Computed values

Li3VO4 (space group Pnma), -3% uniaxial strain along [001] | DFT-PBEsol | mean atomic volume: 10.6 Å^3/atom; vs expt.: unstrained Li3VO4 (Pmn21): volume 10.65 Å³/atom (diffraction)
SnHgSTe (space group R3m) | DFT-PBEsol | density: 5.974 g/cm3 | average nearest-neighbor distance: 2.721 angstrom | a: 4.195 angstrom | c lattice constant: 26.21 angstrom | mean Sn-site bond distance (CN = 4): 3.062 angstrom
NbSeTe (space group P-6m2, No. 187) | PBE+D3(BJ) (remark: without LO-TO splitting) | highest optical phonon frequency at Γ: 291 cm^-1
AlCdGa3MgS8 (space group R3m, No. 160) | MACE-MPA-0 (machine-learned potential) | lowest q = 0 optical phonon frequency ν_opt (minus sign if imaginary): 62.84 cm^-1